Calculated properties

Q: What does DFT (LDA) give for neutral antisite S on the Se sublattice in SSc5Se4 [I4/m] (30-atom simulation cell, with respect to the elemental phases) (remark: doubtful: it includes the strain energy of another functional's geometry)?
A: The formation energy is -0.59 eV.

Q: What does optB88-vdW give for ZrB12 (zirconium dodecaboride) [Fm-3m]?
A: The density of states within about 0.4 eV of the Fermi level is 0.101 states/eV per atom.

Task: estimate the HSE12 result for Pt-site Pd (site 1 of 2) in Pt3Al intermetallic [I4/mcm] (substituted fraction x = 1/24).
Answer: density of states within about 0.4 eV of the Fermi level 0.367 states/eV per atom

Q: What does DFT (r2SCAN) give for a (001) slab of strontium iridium nitride Sr2IrN2 [I4/mmm] (18.6 Å thick film)?
A: The work function is 1.47 eV.

Task: estimate the DFT (r2SCAN) result for a (100) slab of AuSn intermetallic [Pnma] (17.3 Å thick film).
Answer: work function 4.35 eV

Task: estimate the DFT-PBEsol result for the zirconium niobium nitride Zr3Nb2N5 [C2/m].
Answer: density of states within about 0.2 eV of the Fermi level 0.346 states/eV per atom, shear modulus (Hill average) 159.0 GPa, Young's modulus (Hill average) 402.6 GPa, Poisson's ratio (Hill average) 0.266, longitudinal speed of sound in a polycrystal 7.993 km/s and transverse speed of sound in a polycrystal 4.513 km/s

Q: What does DFT-PBEsol give for the InSTe (110) surface [P2_1/c] (8.4 Å thick film)?
A: The work function is 4.91 eV.

Task: estimate the TM result for PtAg [R-3m].
Answer: density of states within about 0.2 eV of the Fermi level 0.674 states/eV per atom and mean Fermi velocity 5.332 10⁵ m/s

Q: What does hybrid DFT (HSE06) give for corundum-type V2O3 [R-3c] (remark: doubtful)?
A: The theoretical band gap is 0.71 eV.
As measured, V2O3 (C2/c) has a band gap of 0.6 eV (at an unstated temperature).

Task: estimate the DFT-PBEsol result for HfVTa4Si4 [P4/m].
Answer: volume 15.4 Å³/atom

Q: What does DFT (r2SCAN) give for neutral H at an interstitial site in GeSiZr4 [P4/mcc] (simulation box of 24 atoms)?
A: The density of states within about 0.4 eV of the Fermi level is 0.455 states/eV per atom.

Q: What does DFT-PBEsol give for a neutral missing F atom (site 2 of 2) in CsF4H4MnO2 [C2/c] (24-atom simulation cell, with respect to the elemental phases)?
A: The formation energy is 3.56 eV.

Task: estimate the DFT (r2SCAN) result for the Co2Si-type Pd2Sn (010) surface (4.3 Å thick film).
Answer: density of states within about 0.2 eV of the Fermi level 0.748 states/eV per atom

Task: estimate the hybrid DFT (HSE06) result for Y3Al2S6 [C2/m].
Answer: theoretical band gap 0.00 eV

Task: estimate the r2SCAN+rVV10 result for Co-site Ru in cobalt silicide Co3Si [P6_3/mmc] (substituted fraction x = 1/18).
Answer: density of states within about 0.4 eV of the Fermi level 1.061 states/eV per atom

Task: estimate the r2SCAN+D3(BJ) result for the titanium gallium carbide Ti2GaC [R3m].
Answer: formation energy -0.86 eV/atom